Formula; Symmetry; Case; Theory; Remark; Result; measured
CSe₂; P4₂/mnm, no. 136; at 1.5 gigapascals; DFT-LDA; -; electron effective mass 0.60 m_e; -
Ti₂SiMoC₄; P3m1, no. 156; (0001) biaxial strain, ε_∥ = -3%, ε_⊥ = 0; DFT (PBEsol); -; "density of states within about 0.4 eV of the Fermi level 0.356 states/eV per atom; energy relative to the unstrained cell 31.28 meV/atom; mean in-plane stress, positive in tension -14.51 GPa"; -
Y₂Ga₂Sn₂N; I4/mmm, no. 139; -; DFT (PBEsol); -; calculated band gap 0.00 eV; -
Y₅Sc₃Bi₆As₂; R3̄m, no. 166; -; PET-OMAD-S+D3(BJ) (machine-learned potential); -; volume 26.1 Å³/atom; -
Ga₂B₅N₆P; R3m, no. 160; -1% biaxial strain parallel to (0001); r2SCAN meta-GGA; -; "density of states within about 0.4 eV of the Fermi level 0.040 states/eV per atom; energy relative to the unstrained cell 3.157 meV/atom; mean in-plane stress, positive in tension -5.764 GPa"; -
Nb₃Fe₂Au; P4/mmm, no. 123; -; HSE06 hybrid DFT; doubtful; formation energy 0.09 eV/atom; -
SrZn₃Ga; I4mm, no. 107; -; DFT (PBEsol); -; calculated band gap 0.00 eV; -
PbGe₂Cl₆; C2/m, no. 12; -; optB88-vdW; -; hole mass (harmonic mean over directions) 2.623 m_e; -
Ti4CdSiC2; P-6m2; -; PET-OMAD-S (machine-learned potential); -; volume 13.5 Å³/atom; -
C₁₈H₁₂CuS₁₂; P1̄, no. 2; -; r²SCAN+rVV10; -; volume 12.4 Å³/atom; volume = 12.90 Å³/atom (293 K, diffraction)
NaGeBiTe₃; P3m1, no. 156; -; PET-OMat-S (machine-learned potential); -; formation energy -0.38 eV/atom; -
Nb₂Rh₂GaBi; I4̄2d, no. 122; -; MACE-MPA-0 (machine-learned potential); -; "shear modulus (Hill average) 57.72 GPa; Young's modulus (Hill average) 153.6 GPa; elastic constant C11 210.5 GPa; elastic constant C12 120.5 GPa; elastic constant C13 119.0 GPa; elastic constant C33 224.7 GPa"; -
Sc₂RuPd; Fm3̄m, no. 225; lattice fixed to that of Sc₂RuNi; vdW-DF2; -; "density of states within about 0.2 eV of the Fermi level 0.390 states/eV per atom; mean Fermi velocity 4.809 10⁵ m/s"; -
1T-SiTe₂; -; -1.2% uniaxial deformation along [11̄00]; HISS; -; calculated band gap 0.00 eV; -
Y₂TiIr₃; P4/mmm, no. 123; -; LAK; -; formation energy -0.94 eV/atom; -
GaAl₅P₆; P31m, no. 157; +1% uniaxial deformation along [112̄0]; DFT (PBEsol); -; "lattice constant a 6.680 Å; lattice constant c 6.327 Å; density 2.635 g/cm³; mean distance to the nearest neighbour 2.366 Å; shortest distance from Ga to its first shell of neighbours 2.362 Å; longest distance from Ga to its first shell of neighbours 2.369 Å"; -
ZrTiSi; Pnma, no. 62; lattice fixed to that of ZrNiSi; SOGGA; -; density of states within about 0.4 eV of the Fermi level 0.848 states/eV per atom; -
Mn4HgGaC2; P-6m2; no spin; DFT (PBEsol); -; "lattice constant a 2.905 Å; lattice constant c 12.36 Å; density 9.451 g/cm³; mean distance to the nearest neighbour 2.120 Å"; -
magnetite (Fe3O4); Fd-3m; -1% uniaxial strain along [110]; r2SCAN meta-GGA; -; "density of states within about 0.4 eV of the Fermi level 0.416 states/eV per atom; spin polarisation near the Fermi level -69.33 %; largest spin moment on one atom 3.825 μB; energy relative to the unstrained cell -1.911 meV/atom; uniaxial stress, positive in tension -0.359 GPa"; unstrained Fe3O4 (Fd-3m): ordered moment = 3.6 μB (single crystal, for Fe, 298 K, B (octahedral) site, possibly 1.2% Ti, room temperature uncertain)
LaY2ScP4; Imma; -1.5% biaxial strain in the (001) plane; SOGGA11; -; calculated band gap 0.00 eV; -
Mg₃Cu₂O₅; Immm, no. 71; -; PBEsol+DMFT; -; "largest lasting moment of a d shell in the paramagnet 0.718 μB; largest instantaneous moment of a d shell 0.896 μB"; -
UGe₂; Cmmm, no. 65; (100) biaxial strain, ε_∥ = +4.5%, ε_⊥ = 0; r2SCAN meta-GGA; -; magnetic moment 0.78 μB/atom; unstrained UGe2 (Cmmm): saturation moment per atom = 0.48 μB (magnetic measurement)
B₄BiAsSb₂; Amm2, no. 38; -; MACE-MPA-0 (machine-learned potential); without LO-TO splitting; highest zone-center phonon 500 cm-1; -
MnCrP₂; P6₃/mmc, no. 194; lattice fixed to that of MnWP₂; DFT (PBEsol); -; "transverse speed of sound in a polycrystal 4.040 km/s; elastic Debye temperature 560.8 K"; -
CsCl-type SrO; -; -; WC; -; electron effective mass 0.50 m_e; SrO (Fm-3m): electron mass = 0.77 m_e (polaron, Hall mobility)
C₄H₆Se₄; P2₁/c, no. 14; lattice fixed to that of C₄H₆S₄; r²SCAN+D3(BJ); -; calculated band gap 0.35 eV; -
Y₃Mg₄Al₂; C2/m, no. 12; lattice fixed to that of Y₃In₄Al₂; DFT-LDA; -; density of states within about 0.2 eV of the Fermi level 0.740 states/eV per atom; -
monoclinic benzene (C₆H₆); -; at 1 gigapascals; r²SCAN+rVV10; -; electron effective mass 1.28 m_e; -
TaC; P6₃/mmc, no. 194; starting from the NiAs-type structure; DFT-LDA; -; volume 11.3 Å³/atom; TaC (Fm-3m): volume = 11.04 Å³/atom (diffraction)
NaClF₆; R3̄, no. 148; -; PET-MAD-S 1.6+D3(BJ) (machine-learned potential); -; formation energy -1.22 eV/atom; -
PdZn₂Al; P6₃/mmc, no. 194; -; PET-OMat-S (machine-learned potential); -; "elastic constant C44 29.42 GPa; Poisson's ratio (Hill average) 0.317; longitudinal speed of sound in a polycrystal 4.835 km/s; transverse speed of sound in a polycrystal 2.502 km/s; elastic Debye temperature 332.3 K"; -
SnTe₂; Pa3̄, no. 205; -; SG4; -; "elastic constant C11 19.30 GPa; elastic constant C12 38.39 GPa; elastic constant C44 0.60 GPa"; -